Simulation summary

fcc nickel; LDA; elastic constant C12: 207.5 GPa; elastic constant C44: 157.5 GPa; largest spin moment on one atom: 0.630 μB [expt.: C12 = 154.9 GPa (single crystal, 300 K), C44 = 123.5 GPa (fcc, single crystal, 300 K, adiabatic), ordered moment = 0.62 μB (for Ni, neutron scattering)]
TiZrSi2 (P2_1/m, No. 11), +1% biaxial strain parallel to (100); PBEsol; lattice constant a: 5.110 Å; lattice constant b: 3.731 Å; lattice constant c: 6.801 Å; density: 5.003 g/cm³; mean distance to the nearest neighbour: 2.539 Å; shortest distance from Zr to its first shell of neighbours: 2.654 Å
Ag2IBr (P4/mmm, No. 123); LDA (remark: doubtful: it includes the strain energy of another functional's geometry); energy relative to the P4/nmm order: 1.590 meV/atom
SnGeTe2 (Cm, No. 8); PBEsol; lattice constant a: 7.502 Å; lattice constant b: 4.289 Å; lattice constant c: 7.471 Å; density: 6.535 g/cm³; mean distance to the nearest neighbour: 2.918 Å; β of the conventional cell: 109.3 °
Ga2Sc2Mg (P4/mbm, No. 127), +1% biaxial strain parallel to (001); PBEsol (remark: doubtful); energy relative to the unstrained cell: 0.610 meV/atom
Si3C2Ge (P3m1, No. 156), at 2 gigapascals; PBEsol; lattice constant a: 3.166 Å; lattice constant c: 8.752 Å; density: 3.953 g/cm³; mean distance to the nearest neighbour: 1.967 Å; shortest distance from Ge to its first shell of neighbours: 2.324 Å; longest distance from Ge to its first shell of neighbours: 2.399 Å
NiPt4Mo2Si5 (Pm, No. 6), ε_[001] = +1%, uniaxial; LDA; density of states within about 0.4 eV of the Fermi level: 0.462 states/eV per atom
NiPdBaAs2 (I-4m2, No. 119), -0.5% biaxial strain parallel to (110); PBEsol; density of states within about 0.2 eV of the Fermi level: 0.694 states/eV per atom; energy relative to the unstrained cell: 0.136 meV/atom; mean in-plane stress, positive in tension: -0.318 GPa